Computed values

* WMoSe₄ (space group R3m), on the lattice of WMoS4: r2SCAN computed band gap E_g 0.81 eV; vs measured: Mo0.5W0.5Se2 (monolayer, P63/mmc): optical gap = 1.57 eV (monolayer, 300 K, photoluminescence)
* MgCdO2 (space group R3m): PET-MAD-S 1.6 (machine-learned potential) volume 13.9 Å³/atom
* LaPdNiZn (space group R3m): HSE12s computed band gap E_g 0.00 eV
* Sr2MnO2F2 (space group I4/mmm): MS-B86bl (remark: not the ground state; doubtful: it includes the strain energy of another functional's geometry) ΔH_f -2.76 eV/atom
* InCdBiBr₂Cl₄ (space group C2): HSE06 ΔH_f -1.03 eV/atom
* RbKO₂ (space group C2/c): SCAN ΔH_f -1.22 eV/atom
* VW₃ (space group P4/mmm): PBEsol electron-phonon resistivity at 300 K 4.2 μΩ-cm
* Al₃AsSb₂ (space group P3m1): PBEsol (remark: doubtful: two programs disagree under PBEsol) 300 K lattice thermal conductivity (LTC) transverse to the c axis 28.75 W/m·K
* Al3BP3Sb (space group P3m1): r2SCAN ΔH_f -0.20 eV/atom
* GeSe2 (space group P-3m1): PBEsol volume 22.6 Å³/atom
* Ta₄Pt (space group C2/m): PBEsol ΔH_f -0.21 eV/atom
* InAlGa2O6 (space group Cm): SevenNet-0 (machine-learned potential) volume 11.5 Å³/atom
* MgCd₃Se₄ (space group R3m), on the lattice of MgCd3S4: MS1 computed band gap E_g 1.56 eV
* CoPb₂I₆ (space group C2/m): rVV10 directional harmonic mean hole mass ⟨1/m_h*⟩⁻¹ 1.023 mₑ, shear modulus (VRH average) 4.74 GPa, VRH-averaged elastic modulus E 12.79 GPa, maximum spin magnetic moment on a single atom 2.411 Bohr magnetons, Poisson's ratio (Hill) 0.350
* RhPSe (space group P2₁3): PET-OMAD-S (machine-learned potential) (remark: without LO-TO splitting) top zone-centre optical mode 375 cm⁻¹
* ZrVSi (space group P4/nmm), on the lattice of NbVSi: HSE06 density of states within about 0.2 eV of the Fermi energy 0.342 states/eV per atom
* AlB2-type MgB₂ (space group P6/mmm): r2SCAN+rVV10 volume 9.5 Å³/atom; vs measured: volume = 9.68 Å³/atom (diffraction)
* BaHfIrAl (space group F4̄3m): SCAN volume 19.9 Å³/atom
* AuAlTe₂ (space group I4̄2d): MACE-MPA-0 (machine-learned potential) ΔH_f -0.32 eV/atom
* InGaS2 (space group I4/mcm): MS1 ΔH_f -0.58 eV/atom
* Sr3Ti2PbO9 (space group P-3m1): HSE06 ΔH_f -2.71 eV/atom
* cubic Nb₃Sn, +0.8% uniaxial strain along [001]: r2SCAN+D3(BJ)-ATM volume 18.5 Å³/atom; vs measured: unstrained Nb3Sn (Pm-3n): volume = 18.42 Å³/atom (diffraction)
* BaScAu₂Ga₂ (space group P3̄m1): HISS computed band gap E_g 0.00 eV
* SrMg2Hf2O7 (space group I4/mmm): r2SCAN+D3(BJ) electron effective mass 0.53 mₑ
* K₃Ta₂BiO₉ (space group P3̄m1): MACE-MPA-0 (machine-learned potential) bulk modulus 141 GPa
* Ag₂GaAlSe₄ (space group I4̄): MVS computed band gap E_g 2.08 eV
* Ga₅P₃Sb₂ (space group I4̄m2): r2SCAN (remark: doubtful: two programs disagree under PBEsol) lattice constant c 28.63 Å
* Pt₂AuCu (space group P4mm): r2SCAN-L computed band gap E_g 0.00 eV
* NiInSn (space group Ima2), on the lattice of AgInSn: r2SCAN density of states within about 0.2 eV of the Fermi energy 0.690 states/eV per atom
* La2CuAuZn4Ge2 (space group Amm2): r2SCAN bulk modulus 88 GPa
* Föppl-structure LiO: HSE06 computed E_g (direct) 4.447 eV; vs measured: optical gap = 3.0 eV (powder, 295 K, UV/Vis diffuse reflectance)
* Ca3LaY3O9 (space group R3): PBEsol min. optical phonon freq. at Γ (imag. as negative) 74.24 cm⁻¹, mean high-frequency relative permittivity 4.012, long-wavelength index of refraction (isotropic average) 2.003, optical anisotropy Δn (n_e − n_o) -0.027